When strontium copper fluoride (SrCuF4) in #140 is calculated with DFT (PBEsol), the volume is 14 A^3/atom. Experimentally, it has a volume of 14.16 Å³/atom (diffraction).
We ran DFT (PBEsol) on Ca2AgIn in Fm-3m and found that its volume is 26 A^3/atom.
We ran MS-PBEl on intermetallic Hf2Pd3Pt3 in #69 and found that its volume is 16 A^3/atom.
We ran DFT (PBEsol) on intermetallic La2Ir3Ga in #166 and found that its volume is 19 A^3/atom.
We ran HSE06 hybrid DFT on lithium lutetium niobium oxide (LiLu2NbO6) in #146 and found that its volume is 13 A^3/atom.
We ran vdW-DF2 on intermetallic Ag2Al in #65 and found that its volume is 19 A^3/atom.
We ran MACE-MPA-0 (machine-learned potential) on intermetallic MgIr2 in #227 and found that its volume is 16 A^3/atom. When MgIr2 (P63/mmc) is measured, the volume is 16.17 Å³/atom (diffraction).
We ran HSE12s on CuCrSe2 in R3m and found that its volume is 19 A^3/atom. In the lab, it shows a volume of 18.89 Å³/atom (diffraction).
We ran PBEsol+D3(BJ) on Mg5S3Te2 in Imm2 and found that its volume is 26 A^3/atom.
We ran PBEsol0+SOC on ordered Cd0.6Hg0.4Se in #119 and found that its volume is 28 A^3/atom.
When strontium lead oxide (SrPb3O4) in #107 is calculated with DFT-LDA (remark: doubtful: it relaxed to a cell whose proportions differ from the given one's by over 8%), the volume is 18 A^3/atom.
We ran DFT (PBEsol) on ordered MgSe0.5Te0.5 in #156 (-0.5% biaxial strain parallel to (0001)) and found that its volume is 29 A^3/atom.